Computed values

Calculations on La2YIr [Pnma] with PBEsol yield a net spin moment of 0.00 μ_B/atom.
With r2SCAN+rVV10, we obtain for NbI$_{2}$Cl$_{2}$ [Immm, no. 71] a cell volume per atom of 30.2 Å³ per atom.
Calculations on Ca$_{2}$Hf$_{7}$O$_{16}$ [R$\bar{3}$, no. 148] (gap: HSE06, wavelength: 589, thickness: 500) with r2SCAN with independent particles and HSE06's gap, at 589 nm yield a real part of the refractive index at 589 nm (provided the direct gap exceeds the photon energy) of 2.036 and a birefringence at 589 nm (if below the direct band gap) of 0.028.
Calculations on the (110) surface of MgNi5B2 [Immm] (no spin) with r²SCAN yield an electron work function of 4.26 eV.
Calculations on CaCu$_{4}$Ga [P$\bar{6}$m2, no. 187] with r²SCAN yield a formation enthalpy of -0.21 eV atom⁻¹.
With HSE06, we obtain for lithium orthogermanate (Li$_{4}$GeO$_{4}$) [Cmcm, no. 63] a net spin moment of 0.00 μ_B/atom.
Calculations on AlGeSe [R$\bar{3}$m, no. 166] with r2SCAN+rVV10 yield a crystallographic density D$_{x}$ of 4.08 g/cm^3, a formation energy with respect to competing phases of 12 meV atom⁻¹ and a cohesive energy of the solid of 4.08 eV atom⁻¹.
Calculations on delta-tantalum mononitride with r2SCAN, for the best-conducting or the mean polarisation (remark: above a zero of ε1 at 4.35 eV that is too damped to count) yield a lowest plasmon energy ħω_p (highest-conductivity or averaged polarization) of 17.70 eV.
Calculations on bismuth telluride chloride (BiTeCl) [P6$_{3}$mc, no. 186] with r2SCAN+rVV10 yield a crystallographic density D$_{x}$ of 6.23 g/cm^3, a formation energy with respect to competing phases of -22 meV atom⁻¹ and a cohesive energy of the solid of 2.84 eV atom⁻¹.
Calculations on Y$_{3}$GaS$_{2}$ [C2/m, no. 12] with HSE06 yield a crystallographic density D$_{x}$ of 4.89 g/cm^3 and a formation energy with respect to competing phases of 62 meV atom⁻¹.
Calculations on Sr$_{3}$ZnAl$_{4}$ [Pmmn, no. 59] with r²SCAN yield a r2SCAN resistivity of a square wire of width 8 nm at 300 K, including any spin-orbit correction of 37.5 uOhm cm, a Drude momentum relaxation time of electrons at 300 K in r2SCAN, with any spin-orbit coupling correction included of 22.8 fs, a phonon contribution to the resistivity at 77 K from Ziman's formula with the r2SCAN functional and any spin-orbit coupling (SOC) correction of 6.03 uOhm cm, an unscreened plasma frequency (r2SCAN, spin-orbit corrected where applicable) of 2.38 eV, a temperature coefficient of the phonon-limited resistivity at 300 K (r2SCAN, with any spin-orbit correction) of 0.366 % per K and a resistivity along the most resistive direction divided by that along the least resistive (r²SCAN, any spin-orbit correction included) of 5.26.
With r2SCAN+rVV10, we obtain for Ho$_{2}$Cu$_{4}$As$_{5}$ [I4/mmm, no. 139] a formation enthalpy of -0.68 eV atom⁻¹.
With r²SCAN, we obtain for the (20-1) surface of Mn2Fe3 [C2/c] a surface energy of 1.98 J/m2.
With Boltzmann equation in the hybrid HSE06, we obtain for Ca2LaRuO6 [Pc] a relative coherence contribution to the lattice thermal conductivity at 300 K (BTE, HSE06) of 23.36 % and a mean fractional phonon linewidth ⟨Γ/ω⟩ at T = 300 K from HSE06 of 3.4 %.
Calculations on the (10$\bar{1}$2) surface of Zr$_{2}$CSb [P6$_{3}$/mmc, no. 194] with r²SCAN yield a surface energy of 1.49 J/m2.
With r2SCAN+rVV10, we obtain for β-Li3PO4 [Pmn21] a computed direct gap E$_{g}$^dir of 6.94 eV. As measured, Li3PO4 (Pnma) has an optical gap of 8.37 eV (single crystal, 78 K, optical absorption edge at K = 100 cm-1).